Experiment gives BaNb2O6 (C2221) a band gap of 3.84 eV (powder, diffuse reflectance). According to DFT (r2SCAN), BaNb2O6 (#160) has a calculated least direct gap of 2.63 eV.

According to hybrid DFT (HSE06), GeB2O5 (#14) has a formation energy of -2.1 eV per atom.

At the hybrid DFT (HSE06) level, CaMg4SnBi2 (#38) shows a volume of 29 Å³ per atom.

According to DFT (r2SCAN), TmCuO2 (#166) (temperature: 300) has a share of the heat-carrying phonons' scattering that is by four-phonon collisions at 300 K by the Boltzmann equation in r2SCAN of 16.1 % and a free path beyond which half of the heat is carried at 300 K by the Boltzmann equation in r2SCAN of 174.3 nm.

At the r²SCAN, from the Fermi surface level, Sc3Pt4Zn (#123) shows a mean plasma frequency of 5.60 eV.

According to r²SCAN+U, K5Ni6O12 (P1) has a volume of 15 Å³ per atom.

At the r²SCAN+rVV10 with independent particles and HSE06's gap level, Na2BaS4 (#140) shows a spread of the onset of absorption between polarisations of 0.03 eV, an electronic permittivity by independent particles of 4.21, a limiting solar efficiency of a film 500 nm thick of 3.0 % and an absorption coefficient at 589 nm of 0.00 per μm.

At the hybrid DFT (HSE06) level, Sr4Sb2Se (#122) shows a calculated band gap of 1.8 eV.

According to DFT (r2SCAN), InMo3Te3 (#176) has a bulk modulus of 37 GPa.

According to DFT (r2SCAN), NaLu6Bi2MgTe6 (#156) has a bulk modulus of 49 GPa.

According to hybrid DFT (HSE06), SrAlGeO3(BO3) (#148) has a lattice thermal conductivity along a at 300 K by the Boltzmann equation in HSE06 of 11.47 W/(m K), a lattice thermal conductivity along b at 300 K by the Boltzmann equation in HSE06 of 11.47 W/(m K), a lattice thermal conductivity along c at 300 K by the Boltzmann equation in HSE06 of 3.60 W/(m K), a free path beyond which half of the heat is carried at 300 K by the Boltzmann equation in HSE06 of 30.5 nm, a mean lattice thermal conductivity with one isotope of each element at 300 K by the Boltzmann equation in HSE06 of 8.96 W/(m K) and a share of the heat-carrying phonons' scattering that is by four-phonon collisions at 300 K by the Boltzmann equation in HSE06 of 5.4 %.

At the DFT (r2SCAN) level, the (20-23) LaS surface (#194) shows a surface energy of 0.9 J/m².

According to Boltzmann equation in r²SCAN, ThRu4As10P2 (#12) (temperature: 300) has a mean lattice thermal conductivity at 300 K by the Boltzmann equation in r2SCAN of 5.27 W/(m K), a lattice thermal conductivity in its worst direction at 300 K by the Boltzmann equation in r2SCAN of 5.06 W/(m K), a ratio of the best direction's lattice thermal conductivity to the worst's at 300 K by the Boltzmann equation in r2SCAN of 1.08, a mean width of the phonons, as a share of their frequency, at 300 K by the Boltzmann equation in r2SCAN of 0.65 % and a share of the lattice thermal conductivity that is tunnelling between modes at 300 K by the Boltzmann equation in r2SCAN of 3.64 %.

According to r²SCAN+rVV10, TaZn2 (#227) has a plasma frequency along a of 4.17 eV, a plasma frequency along b of 4.17 eV, a plasma frequency along c of 4.17 eV and a highest plasma frequency of any direction of 4.17 eV.

At the r²SCAN with independent particles and HSE06's gap, where absorption reaches 1 per μm level, Rb3MgTiBr9 (#156) (remark: by direct transitions alone, 0.09 eV above the indirect gap) shows a photon energy at which absorption reaches 1 per μm of 2.25 eV.

At the hybrid DFT (HSE06) level, ordered Cs0.5Li0.5GaSCl2 (#144) shows a calculated band gap of 4.4 eV.

According to DFT (r2SCAN), the (100) Bi2Ti2O7 surface (#92) has a surface energy of 0.7 J/m².

According to DFT (r2SCAN), Bi2Re2O7 (#227) has a density of 10.43 g/cm³, an energy above competing phases of 111 meV/atom and a cohesive energy of 5.00 eV/atom.

According to r²SCAN+rVV10, the (201) AlGe3Sb surface (#62) has a surface energy of 1.0 J/m².

At the DFT (r2SCAN) level, epsilon-NbN (P63/mmc) shows a magnetic moment of 0.0 μB per atom.

According to DFT-PBEsol, W4Mo2O15F3 (#164) has a shear modulus of 85 GPa and a Young's modulus of 220 GPa.

According to DFT (r2SCAN), the (111) CaMnB4 surface (#55) has a work function of 3.2 eV.

According to DFT (r2SCAN), Y3RuSe2 (Immm) has a formation energy of -1.4 eV per atom.

At the r²SCAN+rVV10 level, BaInP2N5 (#19) shows a magnetic moment of 0.0 μB per atom.

According to DFT (r2SCAN), the (110) Sr4TiTa3O12 surface (#65) has a surface energy of 1.4 J/m².

At the DFT (r2SCAN) level, chalcopyrite MgGeSb2 shows an electronic permittivity by r2SCAN of 13.01.

At the hybrid DFT (HSE06) level, La13Bi11O24Se12 (#38) shows a volume of 19 Å³ per atom.

According to a photodiode's simulation (drift-diffusion, with HSE06's gap and carriers and r²SCAN+rVV10's spectrum), InGaSe3 (#8) (wavelength: 850, thickness: 800, diameter: 10, bias: 2.8, gap: HSE06, bands: hse06) has a photodiode bandwidth of 6.81 GHz, a quantum efficiency at 850 nm of 41 %, a bandwidth-efficiency product of 2.76 GHz and a saturation current density of 2509.4 A/cm².

At the DFT (r2SCAN) level, the (01-12) Mg3AlHfTi3N8 surface (#166) shows a surface energy of 1.3 J/m².

According to G0W0 with spin-orbit coupling, Cd3Te2S (#157) has a calculated band gap of 1.2 eV.

At the Boltzmann equation in PET-OMat, on a structure that the potential relaxed and DFT didn't level, CeSn7O16 (Fmmm) (temperature: 300) shows a mean lattice thermal conductivity at 300 K by the Boltzmann equation in a learned potential of 13.66 W/(m K), a lattice thermal conductivity in its best direction at 300 K by the Boltzmann equation in a learned potential of 18.84 W/(m K), a lattice thermal conductivity in its worst direction at 300 K by the Boltzmann equation in a learned potential of 10.45 W/(m K), a ratio of the best direction's lattice thermal conductivity to the worst's at 300 K by the Boltzmann equation in a learned potential of 1.80, a mean lattice thermal conductivity with one isotope of each element at 300 K by the Boltzmann equation in a learned potential of 14.01 W/(m K) and a mean width of the phonons, as a share of their frequency, at 300 K by the Boltzmann equation in a learned potential of 1.24 %.

According to r²SCAN+rVV10, CaPb4Se5 (I4/m) has a shear modulus of 30 GPa and a Young's modulus of 76 GPa.